With DFT-PBEsol, we obtain for AcHO2 (space group No. 4) an energy of formation of -2.61 eV/atom.

Calculations on the point defect Ba(Ca) in K2NiF4-type dicalcium silicate (space group No. 139) (1 in 10) with DFT-PBEsol yield a calculated widest gap near the Fermi level of 4.157 eV and a calculated gap between filled and empty levels of 4.157 eV.

With rev-vdW-DF2, we obtain for FeMoO4Cl (space group No. 129) (remark: not the ground state) a net moment of 0.71 μB/atom.

Calculations on the (100) face of HfRuNiSi2 (space group No. 119) (3.8 Å film) with DFT (r2SCAN) yield a mean distance to the nearest neighbour of 2.308 Å, a distance between the film's outermost nuclei of 3.353 Å and a shortest distance between two atoms of 2.209 Å.

With TASK, we obtain for the (0001) surface of Pt3Sn (space group P63/mmc) (6.9 Å film) a density of states within about 0.2 eV of the Fermi level of 0.875 states/eV per atom.

Calculations on the point defect Si(B) in LaBS3 (space group No. 12) (1 in 8) with hybrid DFT (HSE06) yield a substitution energy of 1.09 eV.

Calculations on the neutral point defect V(Zn) (site 1 of 3) in Ba4PdZn3 (space group No. 25) (32-atom cell) with hybrid DFT (HSE06) yield a density of states within about 0.4 eV of the Fermi level of 0.732 states/eV per atom.

Calculations on Pd4NiIn5 (space group No. 123) with DFT-PBEsol yield a volume of 16.7 Å³/atom.

Experiment gives TiS2 (P-3m1) a band gap of 1.0 eV (film, 1 layer, ARPES). Calculations on a 2D sheet of TiS2 (titanium disulfide) (space group No. 160) (1 layer) with r²SCAN+D3(BJ) yield a calculated band gap of 1.03 eV.

Calculations on the (110) face of V8Au (space group No. 139) (12.5 Å film) with vdW-DF3-opt1 yield a work function of 4.80 eV.

With DFT-PBEsol, we obtain for the point defect Cu(Ru) (site 4 of 10) in MoRu5Co (space group No. 156) (10% Cu) a density of states within about 0.4 eV of the Fermi level of 1.000 states/eV per atom, a spin polarisation near the Fermi level of -0.53 % and a largest spin moment on one atom of 0.999 μB.

Calculations on a sheet of Hf3PtS8 (space group P2/m) (2 layers) with rVV10 yield an ionization energy of 6.38 eV.

With r²SCAN+SOC, we obtain for the (010) face of Zr2Ta3Ge4 (space group No. 14) (6.9 Å film) a work function of 3.65 eV.

Calculations on the neutral point defect H(i) in Y2PdGa7 (space group No. 99) (30-atom cell, from the pure elements) with DFT-PBEsol yield a defect formation energy of 0.61 eV.

With EAM (force field), we obtain for the (100) surface of Pt4Cu3Al (space group C2/m) (5.9 Å film) a surface energy of 2.27 J/m2.

Calculations on the (100) face of Co2PdNi (space group No. 119) (3.6 Å film) with DFT (r2SCAN) (remark: doubtful) yield a spin polarisation near the Fermi level of -64.50 %.